{"compound": "Ag2S", "space_group": "Cmcm", "expt.": "Ag2S (P21/c): band gap 0.92 eV", "method": "r²SCAN", "theoretical min. direct gap [eV]": 1.597}
{"compound": "rhombohedral InAl4PAs4", "space_group": "R3m, no. 160", "system": "-1.5% [0001] uniaxial strain", "method": "HSE", "theoretical min. direct gap [eV]": 1.948}
{"compound": "orthorhombic Sr3BrCl5", "space_group": "Amm2, no. 38", "method": "DD-RSH-CAM", "theoretical min. direct gap [eV]": 7.896}
{"compound": "defect chalcopyrite ZnGa2Se4", "space_group": "I-4", "expt.": "band gap 2.2 eV (defect chalcopyrite, 298 K, approximate)", "method": "HSE", "theoretical min. direct gap [eV]": 2.533}
{"compound": "anatase-type TaNO", "system": "(001) plane strained biaxially by +1.5%, remaining dimensions unchanged", "expt.": "unstrained TaNO (C2/m): smallest direct gap 2.59 eV (powder, optical)", "method": "TASK", "theoretical min. direct gap [eV]": 2.771}
{"compound": "monoclinic SnGe3Se3Te", "space_group": "Pm, no. 6", "method": "LC-ωPBE", "theoretical min. direct gap [eV]": 4.509}
{"compound": "MgHfN2", "space_group": "Pnma", "method": "GGA-PBEsol", "theoretical min. direct gap [eV]": 1.611}
{"compound": "CO2", "space_group": "R-3c", "system": "at 1 GPa", "method": "HSE06+D3(BJ)", "theoretical min. direct gap [eV]": 8.643}
{"compound": "RbMgH2F", "space_group": "P4/mmm", "method": "r²SCAN-L", "theoretical min. direct gap [eV]": 4.347}
{"compound": "orthorhombic CdZn4Se3Te2", "space_group": "Imm2, no. 44", "method": "DD-r²SCANH", "theoretical min. direct gap [eV]": 2.059}
{"compound": "monoclinic Cs2BaCaZnSe4", "space_group": "Cm, no. 8", "method": "DD-r²SCANH", "theoretical min. direct gap [eV]": 3.463}
{"compound": "tetragonal HfThCl8", "space_group": "I-4m2, no. 119", "method": "HSE", "theoretical min. direct gap [eV]": 4.692}
{"compound": "rhombohedral KAg2YCl6", "space_group": "R-3, no. 148", "system": "constrained to the KAg2BiCl6 lattice", "method": "r²SCAN", "theoretical min. direct gap [eV]": 3.758}
{"compound": "trigonal CaMg2P2", "space_group": "P-3m1, no. 164", "system": "-3.6% [0001] uniaxial strain, lateral dimensions fixed", "method": "GLLB-SC", "theoretical min. direct gap [eV]": 3.631}
{"compound": "trigonal Ba3SrTa2O9", "space_group": "P-3m1, no. 164", "system": "biaxial ε∥ = +1%, (0001) plane", "method": "MS2", "theoretical min. direct gap [eV]": 3.641}
{"compound": "zincblende CdS", "system": "-0.75% [111] uniaxial strain", "expt.": "unstrained CdS (β, zincblende, F-43m): band gap 2.5 eV", "method": "DD-r²SCANH", "theoretical min. direct gap [eV]": 2.415}
{"compound": "tetragonal Pb4S2SeTe", "space_group": "I-4m2, no. 119", "system": "at a pressure of 1.5 GPa", "method": "HSE", "theoretical min. direct gap [eV]": 0.440}
{"compound": "triclinic In2GaAlSb2P2", "space_group": "P1, no. 1", "method": "LC-ωPBE", "theoretical min. direct gap [eV]": 5.610}
{"compound": "tetragonal CuHg2BS4", "space_group": "I-4, no. 82", "system": "+1.5% [100] uniaxial strain", "method": "GGA-PBEsol", "theoretical min. direct gap [eV]": 0.198}
{"compound": "trigonal InGaAlN3", "space_group": "P3m1, no. 156", "method": "r²SCAN+D3(BJ)", "theoretical min. direct gap [eV]": 1.210}
{"compound": "Ga5P2AsSb2", "space_group": "R3m", "method": "HSE", "theoretical min. direct gap [eV]": 0.334}
{"compound": "trigonal CaSnF6", "space_group": "P312, no. 149", "method": "QSGW", "theoretical min. direct gap [eV]": 12.11}
{"compound": "La2ZnHfO6", "space_group": "R-3", "system": "on the lattice of La2ZnPtO6", "method": "RS-DDH", "theoretical min. direct gap [eV]": 6.231}
{"compound": "orthorhombic BaSr2O3", "space_group": "Immm, no. 71", "method": "mBJ", "theoretical min. direct gap [eV]": 3.875}
{"compound": "tetragonal CdZn2STe2", "space_group": "I-4m2, no. 119", "system": "+3% [001] uniaxial strain, lateral dimensions fixed", "method": "r²SCAN", "theoretical min. direct gap [eV]": 1.133}
{"compound": "monoclinic AgAuCl4", "space_group": "C2/c, no. 15", "method": "rVV10", "theoretical min. direct gap [eV]": 0.420}
{"compound": "arsenopyrite (FeAsS)", "system": "at a pressure of 1.5 GPa", "expt.": "FeAsS (P21/c) at ambient pressure: band gap 0.78 eV", "method": "TPSSh", "theoretical min. direct gap [eV]": 1.527}
{"compound": "trigonal Na2LiRhH6", "space_group": "P-3m1, no. 164", "system": "biaxial ε∥ = -1.6%, (0001) plane", "method": "RS-DDH", "theoretical min. direct gap [eV]": 5.486}
{"compound": "wurtzite ZnSe", "space_group": "P63mc", "system": "-0.5% uniaxial strain along [11-20]", "expt.": "unstrained ZnSe (wurtzite, P63mc): band gap 2.8 eV (300 K, direct)", "method": "PBE0", "theoretical min. direct gap [eV]": 3.084}
{"compound": "rhombohedral Ga3Al2P4Sb", "space_group": "R3m, no. 160", "method": "HSE", "theoretical min. direct gap [eV]": 0.731, "reciprocal of the direction-averaged inverse hole effective mass [m_e]": 0.221}
{"compound": "tetragonal AlB2N3", "space_group": "I-4m2, no. 119", "system": "(110) plane strained biaxially by +2.25%, remaining dimensions unchanged", "method": "HSE12", "theoretical min. direct gap [eV]": 5.412}
{"compound": "monoclinic Ga2S3", "system": "-1% [010] uniaxial strain", "expt.": "unstrained Ga2S3 (Cc): band gap 3.4 eV", "method": "DFT-LDA", "theoretical min. direct gap [eV]": 1.544}